Computed values

compound  space group  system  theory  remark  result  experiment
sodium auride (NaAu)  No. 225  -  optPBE-vdW  without LO-TO splitting  highest zone-center phonon frequency 140 cm⁻¹  -
HfZr₃Ag₂  No. 99  -  MS-B86bl  -  formation energy -0.15 eV per atom  -
LaRu2Si2N  I4/mmm  +3% uniaxial strain along [110]  DFT-HSE06  -  volume 16.0 Å³ per atom  -
BiSeBr  P21/m  -  DD-r²SCANH+SOC  -  theoretical smallest direct gap 1.904 eV  BiSeBr (Pnma): smallest direct gap = 1.54 eV (film, room-temperature photoluminescence peak)
YAu₂AgGa₂  No. 164  -  MACE-MPA-0 (machine-learned potential)  -  bulk modulus 85 GPa  -
CuAu-ordered copper thiogallate  No. 115  -  B3PW91  -  volume 19.0 Å³ per atom  CuGaS2 (I-42d): volume = 18.75 Å³/atom (diffraction)
Zr3BC3  P4/mmm  -  DFT-PBEsol  -  lowest optical phonon at the zone centre (negative if imaginary) 136.8 cm⁻¹; resistivity from phonons at 300 K (in the basal plane) 24.59 μΩ cm; resistivity from phonons at 300 K (along c) 42.22 μΩ cm; electron-phonon coupling constant λ 0.467; electrons' mean free path at 300 K 8.509 nm  -
InAlO3  R3m  -3.6% biaxial strain in the (11-20) plane  DFT-r2SCAN  -  lattice constant c 17.30 Å; density 5.990 g/cm³; mean distance to the nearest neighbour 1.889 Å; shortest distance from O to its first shell of neighbours 1.826 Å; longest distance from O to its first shell of neighbours 1.890 Å; strain normal to the (11-20) plane 3.960 %  -